First-principles data

[r²SCAN+rVV10] Cs2RuCl6 (cesium hexachlororuthenate(IV)) (Fm-3m): band gap pressure coefficient = -47.7 meV/GPa, calculated band gap volume deformation potential = 0.77 eV, calculated volume deformation potential of the minimum direct band gap = 0.76 eV, slope of ln(magnetic moment) vs. ln(volume) = 0.07, hydrostatic bulk modulus = 16.1 GPa
[r²SCAN+U+rVV10] CdI2-type manganese(II) iodide: band gap pressure coefficient = -102 meV/GPa, calculated band gap volume deformation potential = 1.79 eV, calculated volume deformation potential of the minimum direct band gap = 1.33 eV, slope of ln(magnetic moment) vs. ln(volume) = 0.02, hydrostatic bulk modulus = 17.5 GPa
[r²SCAN+rVV10] C12H12N4NiO4 (Fddd): band gap pressure coefficient = -172 meV/GPa, calculated band gap volume deformation potential = 4.04 eV, calculated volume deformation potential of the minimum direct band gap = 3.92 eV, slope of ln(magnetic moment) vs. ln(volume) = -0.03, hydrostatic bulk modulus = 23.4 GPa
[r²SCAN+rVV10] MgZnSe2 (Pna21): band gap pressure coefficient = 78.3 meV/GPa, calculated band gap volume deformation potential = -4.57 eV, calculated volume deformation potential of the minimum direct band gap = -4.57 eV, hydrostatic bulk modulus = 58.4 GPa
[r2SCAN] marcasite-type ruthenium diantimonide: band gap pressure coefficient = 0.3 meV/GPa, calculated band gap volume deformation potential = -0.04 eV, calculated volume deformation potential of the minimum direct band gap = -0.57 eV, hydrostatic bulk modulus = 124 GPa
[r²SCAN+rVV10] XeNO3F (xenon fluoride nitrate) (P2_1/c): band gap pressure coefficient = 24.1 meV/GPa, calculated band gap volume deformation potential = -0.39 eV, calculated volume deformation potential of the minimum direct band gap = -0.29 eV, hydrostatic bulk modulus = 16.0 GPa
[r²SCAN+rVV10] Ta2Sb2S7 (Imm2): band gap pressure coefficient = -38.8 meV/GPa, calculated band gap volume deformation potential = 0.55 eV, calculated volume deformation potential of the minimum direct band gap = 0.39 eV, hydrostatic bulk modulus = 14.2 GPa
[r2SCAN] SrGeO3 (strontium germanate) (C2/c): band gap pressure coefficient = 42.4 meV/GPa, calculated band gap volume deformation potential = -3.50 eV, calculated volume deformation potential of the minimum direct band gap = -3.44 eV, hydrostatic bulk modulus = 82.5 GPa [expt.: SrGeO3 (Pm-3m): bulk modulus 203 GPa (powder, synchrotron X-ray diffraction at 22-55 GPa)]
[r²SCAN+rVV10] Bi2Ge2Se5 (P-3m1): band gap pressure coefficient = -128 meV/GPa, calculated band gap volume deformation potential = 4.88 eV, calculated volume deformation potential of the minimum direct band gap = 4.88 eV, hydrostatic bulk modulus = 38.2 GPa
[r2SCAN] strontium iridium niobium oxide Sr2IrNbO6 (C2/m): band gap pressure coefficient = 11.5 meV/GPa, calculated band gap volume deformation potential = -2.18 eV, calculated volume deformation potential of the minimum direct band gap = -1.98 eV, hydrostatic bulk modulus = 189 GPa
[r²SCAN+rVV10] ZnIn2Te4 (zinc indium telluride) (I-4): band gap pressure coefficient = 54.2 meV/GPa, calculated band gap volume deformation potential = -1.71 eV, calculated volume deformation potential of the minimum direct band gap = -1.71 eV, hydrostatic bulk modulus = 31.5 GPa
[r²SCAN+U] nickel gallium fluoride NiGaF6 (R-3): band gap pressure coefficient = -4.4 meV/GPa, calculated band gap volume deformation potential = 0.18 eV, calculated volume deformation potential of the minimum direct band gap = 0.24 eV, slope of ln(magnetic moment) vs. ln(volume) = -0.02, hydrostatic bulk modulus = 41.1 GPa
[r2SCAN] CsRb2SiF7 (P4/mbm): band gap pressure coefficient = 153 meV/GPa, calculated band gap volume deformation potential = -4.66 eV, calculated volume deformation potential of the minimum direct band gap = -4.66 eV, hydrostatic bulk modulus = 30.5 GPa
[r2SCAN] aluminum carbide Al2C (P6_3/mmc): band gap pressure coefficient = -6.3 meV/GPa, calculated band gap volume deformation potential = 0.82 eV, calculated volume deformation potential of the minimum direct band gap = 0.52 eV, hydrostatic bulk modulus = 131 GPa
[r²SCAN+rVV10] MoTe2 (molybdenum ditelluride) (P6_3mc): band gap pressure coefficient = -108 meV/GPa, calculated band gap volume deformation potential = 3.22 eV, calculated volume deformation potential of the minimum direct band gap = -0.32 eV, hydrostatic bulk modulus = 29.9 GPa [expt.: MoTe2 (P63/mmc): bulk modulus 39.4 GPa (by x-ray diffraction under pressure, on a powder)]
[r²SCAN+rVV10] rubidium bismuth chloride RbBiCl4 (C2/c): band gap pressure coefficient = -281 meV/GPa, calculated band gap volume deformation potential = 2.92 eV, calculated volume deformation potential of the minimum direct band gap = 2.89 eV, hydrostatic bulk modulus = 10.4 GPa
[r²SCAN+rVV10] C24H22K2O12P4 (P-1): band gap pressure coefficient = 14.5 meV/GPa, calculated band gap volume deformation potential = -0.22 eV, calculated volume deformation potential of the minimum direct band gap = -0.16 eV, hydrostatic bulk modulus = 15.2 GPa
[r²SCAN+U] AlVSbO6 (P4_2nm): band gap pressure coefficient = 2.4 meV/GPa, calculated band gap volume deformation potential = -0.56 eV, calculated volume deformation potential of the minimum direct band gap = -0.36 eV, slope of ln(magnetic moment) vs. ln(volume) = 0.53, hydrostatic bulk modulus = 235 GPa
[r²SCAN+rVV10] CaICl (calcium chloride iodide) (C2/m): band gap pressure coefficient = -106 meV/GPa, calculated band gap volume deformation potential = 1.52 eV, calculated volume deformation potential of the minimum direct band gap = 1.28 eV, hydrostatic bulk modulus = 14.4 GPa
[r2SCAN] BaSrBiSbO6 (F-43m): band gap pressure coefficient = 12.1 meV/GPa, calculated band gap volume deformation potential = -1.66 eV, calculated volume deformation potential of the minimum direct band gap = -2.94 eV, hydrostatic bulk modulus = 136 GPa
[r2SCAN] strontium phosphide Sr3P14 (P2_1/c): band gap pressure coefficient = -86.3 meV/GPa, calculated band gap volume deformation potential = 2.09 eV, calculated volume deformation potential of the minimum direct band gap = 2.20 eV, hydrostatic bulk modulus = 24.2 GPa
[r2SCAN] K4Be3O5 (C2/c): band gap pressure coefficient = 116 meV/GPa, calculated band gap volume deformation potential = -5.54 eV, calculated volume deformation potential of the minimum direct band gap = -5.59 eV, hydrostatic bulk modulus = 47.6 GPa
[r²SCAN+rVV10] barium bismuth phosphide Ba6Bi3P (P2_1/c): band gap pressure coefficient = 24.9 meV/GPa, calculated band gap volume deformation potential = -0.60 eV, calculated volume deformation potential of the minimum direct band gap = -0.48 eV, hydrostatic bulk modulus = 24.0 GPa
[r2SCAN] Ca2ZrS4 (Pbam): band gap pressure coefficient = -39.7 meV/GPa, calculated band gap volume deformation potential = 2.46 eV, calculated volume deformation potential of the minimum direct band gap = 2.46 eV, hydrostatic bulk modulus = 61.9 GPa